Calculated properties

## tetragonal AgMgSbO4 (I-4)
r2SCAN meta-GGA results
ΔE_f: -1.5 eV per atom

## orthorhombic Fe3CoNi (Cmcm)
r2SCAN meta-GGA results
DOS near E_F (about ±0.4 eV): 0.725 states/eV per atom
spin polarization near the Fermi level: -64.39 %
Hill shear modulus: 82.35 GPa
Hill Young's modulus E_H: 216.1 GPa
Γ-point frequency of the computational cell's topmost phonon branch: 316.2 cm-1
highest spin moment of any atom: 2.931 μB

## CaH2S2 (P-3m1)
mBEEF results
remark: doubtful: it includes the strain energy of another functional's geometry
ΔE_f: -1.0 eV per atom

## 2H-indium arsenide, -1.5% biaxial strain in the (0001) plane
PET-OMAD-S (machine-learned potential) results
atomic volume: 28 A^3/atom
experiment: unstrained InAs (F-43m): volume 27.79 Å³/atom (diffraction)

## CsNaMg2AsP (Imm2)
r2SCAN meta-GGA results
density ρ: 3.041 g/cm^3
⟨d_NN⟩: 2.883 Å
lattice parameter a: 6.259 Å
unit-cell edge length b: 6.266 Å
c-axis lattice parameter: 17.29 Å
average distance between P and its 4 nearest neighbours: 2.613 Å

## orthorhombic AgCuO2 (Pmmm)
HSEsol+SOC results
remark: doubtful: the run may have ended in a false, metastable or unconverged electronic or spin state
DOS near E_F (about ±0.2 eV): 0.345 states/eV per atom
average Fermi velocity: 3.236 10⁵ m/s

## cubic YSn3Sb4 (Pm-3m)
AM05 results
ΔE_f: -0.2 eV per atom

## antiperovskite Cu3ZnN
SCAN results
remark: doubtful: it includes the strain energy of another functional's geometry
ΔE_f: 0.3 eV per atom

## MgHg2S3 (Cc)
r2SCAN meta-GGA results
atomic volume: 25 A^3/atom

## tetragonal HfScCu (P4/mmm)
DFT (PBEsol) results
lowest zone-center optical phonon frequency (negative if imaginary): 55.46 cm-1

## tetragonal Al2GeS (I-42d), -1.5% biaxial strain in the (110) plane, other dimensions held
DFT (PBEsol) results
E_strained − E_unstrained: 5.073 meV/atom
average in-plane stress (σ_xx + σ_yy)/2 (tensile > 0): -2.561 GPa

## tetragonal PbSr3S4 (P4/mmm)
r2SCAN meta-GGA results
directionally averaged hole effective mass (harmonic mean): 0.255 m0

## tetragonal TiSi4C5 (I-4)
DFT (PBEsol) results
calculated band gap: 1.8 eV

## La4SnSe3 (I4/mmm)
r2SCAN meta-GGA results
lowest zone-center optical phonon frequency (negative if imaginary): 68.06 cm-1

## orthorhombic hafnium diselenide (HfSe2) (Fddd)
HSE06 hybrid DFT results
ΔE_f: -1.5 eV per atom

## rhombohedral Al4PAs3 (R3m), at 2 GPa
DFT (PBEsol) results
remark: without LO-TO splitting
highest Γ-point phonon frequency: 444 cm-1

## NaCa2BiO (P4/mmm)
SOGGA results
atomic volume: 21 A^3/atom

## rhombohedral Ga5PAsSb3 (R3m)
PET-OMat-S (machine-learned potential) results
atomic volume: 27 A^3/atom

## orthorhombic ZnGaNO (Pmc2_1)
PET-MAD-S 1.6 (machine-learned potential) results
atomic volume: 12 A^3/atom

## orthorhombic Cs2HfSe3 (Cmcm)
MACE-MPA-0+D3(BJ) (machine-learned potential) results
remark: without LO-TO splitting
highest Γ-point phonon frequency: 258 cm-1

## Zr3S5Se (Cm)
r²SCAN+D3(BJ) results
ΔE_f: -1.8 eV per atom

## tetragonal AgZn2InSe4 (I-42m)
PET-OMat-S+D3(BJ) (machine-learned potential) results
atomic volume: 25 A^3/atom

## cubic strontium fluoride
DFT-LDA results
atomic volume: 15 A^3/atom
experiment: volume 15.54 Å³/atom (diffraction)

## monoclinic LiScBr4 (P2/m)
rVV10 results
Hill shear modulus: 9.29 GPa
Hill Young's modulus E_H: 24.03 GPa
ν_H: 0.293

## HgCdSe2 (R3m)
r2SCAN meta-GGA results
lattice parameter a: 4.358 Å
c-axis lattice parameter: 42.61 Å
density ρ: 6.694 g/cm^3
⟨d_NN⟩: 2.664 Å

## hexagonal Sc6RuP2 (P-62m)
PBEsol+SOC results
DOS near E_F (about ±0.2 eV): 1.165 states/eV per atom

## orthorhombic Mn2SnS4 (Cmmm)
DFT-LDA results
atomic volume: 18 A^3/atom

## orthorhombic VRh (Cmmm), +4.5% biaxial strain in the (100) plane, other dimensions held
MS2 results
DOS near E_F (about ±0.2 eV): 0.505 states/eV per atom
average Fermi velocity: 3.075 10⁵ m/s

## tetragonal Ti3Zn2Si (P4/mmm), on the lattice of Ti3Zn2Ga
LAK results
DOS near E_F (about ±0.2 eV): 0.962 states/eV per atom

## monoclinic Ba3In2As3P (C2), at 4 GPa
r2SCAN meta-GGA results
atomic volume: 29 A^3/atom

## Sr3Zn3BiAs2H3 (R3), at 7.5 GPa
HSE06 hybrid DFT results
calculated smallest direct gap: 2.123 eV

## HgF (I4/mmm), at 2 GPa
HSE06+D3 results
lowest zone-center optical phonon frequency (negative if imaginary): 39.98 cm-1